Computed values

Crystal	Symmetry	System	Theory	Remark	Result	measured
KH₂I	Pmmn, No. 59	-	BEEF-vdW	doubtful: it relaxed to a cell whose proportions differ from the given one's by over 8%	average volume per atom 32.1 A^3/atom	-
antiperovskite Sr3SnO	Pm-3m	-	DFT (r2SCAN)	-	a-axis lattice constant 5.147 Å; volumetric mass density 4.843 g/cm3; mean NN distance 2.786 Å; d_min(O–first shell) 2.573 Å; largest O–ligand distance in the first coordination shell 2.573 Å	a = 5.12 Å (perovskite type, X-ray diffraction), density = 4.78 g/cm³ (perovskite type)
MgAl2O4	Cmcm	-	OFR2	-	average volume per atom 8.5 A^3/atom	MgAl2O4 (Fd-3m): volume = 9.45 Å³/atom (diffraction)
Mn₂Pd₃Cu	P4/mmm, No. 123	-	DFT (r2SCAN)	doubtful: it relaxed to a cell whose proportions differ from the given one's by over 8%	magnetic moment per atom 0.00 μB/atom	-
Sc₂InAlC	P4/mmm, No. 123	-	vdW-DF-cx	-	electronic density of states near the Fermi level (within about 0.2 eV) 0.188 states/eV per atom	-
BaSrAu₂P₂	P-3m1, No. 164	-	vdW-DF2	-	formation energy per atom -0.98 eV/atom	-
B2PSb	Pmc21	-	PET-OMat-S (machine-learned potential)	-	formation energy per atom 0.08 eV/atom	-
TlCoCl₃	P6₃/mmc, No. 194	-2.4% biaxial strain in the (10-10) plane	LDA+U	-	maximum site-projected spin moment 2.529 μ_B	-
trigonal BaSi2	P-3m1	+2.4% uniaxial strain along [0001], other dimensions held	WC	doubtful	elastic strain energy 2.963 meV per atom	-
YGeTe₃	P-31m, No. 162	-	r2SCAN+D3(BJ)	-	calculated lowest direct band-gap energy E_dir 1.214 eV	-
Pd₂Cd₃	P-3m1, No. 164	-	DFT (r2SCAN)	without LO-TO splitting	highest-frequency Γ mode without LO–TO splitting 178 cm^-1	-
YScAu2Ge2	P3m1	+1.6% biaxial strain in the (0001) plane	DFT-PBEsol	-	lowest zone-centre optic mode frequency (negative when imaginary) 68.99 cm^-1	-
BaNiO3	P63mc	+2% biaxial strain in the (0001) plane	TASK	-	calculated band gap 1.70 eV	-
Ac₂S₂Te	P-3m1, No. 164	-	DFT-PBEsol	-	calculated band gap 2.19 eV	-
MgMo2O4	Fd-3m	at 3 GPa	DFT (r2SCAN)	-	average volume per atom 10.9 A^3/atom	-
MgAgInSn	Cm, No. 8	-	DFT-PBEsol	-	formation energy per atom -0.06 eV/atom	-
Ag₂MgSiO₄	C2/m, No. 12	-	TM	-	formation energy per atom -1.80 eV/atom	-
PtPd2Ga	Fmmm	-	vdW-DF-cx	-	average volume per atom 14.6 A^3/atom	-
InGa3As3P	Pm	-	r2SCAN+rVV10	-	average volume per atom 23.2 A^3/atom	-
ScAgCuCd	F-43m, No. 216	-	DFT-PBEsol	-	C44 60.23 GPa; Voigt-Reuss-Hill Poisson ratio ν_VRH 0.355	-
TaSiSb	P4/nmm, No. 129	-	rev-vdW-DF2	-	formation energy per atom -0.23 eV/atom	-
MgPb3Sn2Te6	P3m1	-	PET-OMAD-S (machine-learned potential)	-	B0 42 GPa	-
Zr₄AgZn₃	P4/mmm, No. 123	-	hybrid DFT (HSE06)	doubtful: it includes the strain energy of another functional's geometry	formation energy per atom -0.20 eV/atom	-
TaNi₂As₂	P-3m1, No. 164	on the lattice of HfNi2As2	DFT-PBEsol	-	c-axis resistivity–mean free path product 11.00 10⁻¹⁶ Ω m²	-
Lu₂In₃Ga₃N₈	P3m1, No. 156	-	DFT-PBEsol	-	lowest zone-centre optic mode frequency (negative when imaginary) 32.05 cm^-1	-
MgCd₂BeSe₄	Pm, No. 6	-	HLE17	-	me* 0.20 m0	-
Ta₄SiC₂As	P-6m2, No. 187	-	PET-OMat-S (machine-learned potential)	-	average volume per atom 14.1 A^3/atom	-
PdNiCuAl	I-4m2, No. 119	-	DFT-PBEsol	without LO-TO splitting	highest-frequency Γ mode without LO–TO splitting 305 cm^-1	-
Sc4N2O3	C2/m	-	MACE-MPA-0 (machine-learned potential)	-	G_VRH 79.46 GPa; isotropic Young's modulus in the Voigt–Reuss–Hill (VRH) scheme 201.7 GPa; Voigt-Reuss-Hill Poisson ratio ν_VRH 0.269; polycrystalline longitudinal elastic wave velocity vl 8.153 km s⁻¹; aggregate shear-wave velocity VS 4.582 km s⁻¹; θD from the mean sound velocity 654.5 K	-
Te₃SeO₈	C2, No. 5	at 4 GPa	DFT (r2SCAN)	-	calculated lowest direct band-gap energy E_dir 3.513 eV	-
Ti₄GaSi	I422, No. 97	-	DFT-PBEsol	-	average volume per atom 15.6 A^3/atom	-
Y6Ge3Se2S	C2/m	-	HISS	-	calculated band gap 0.00 eV	-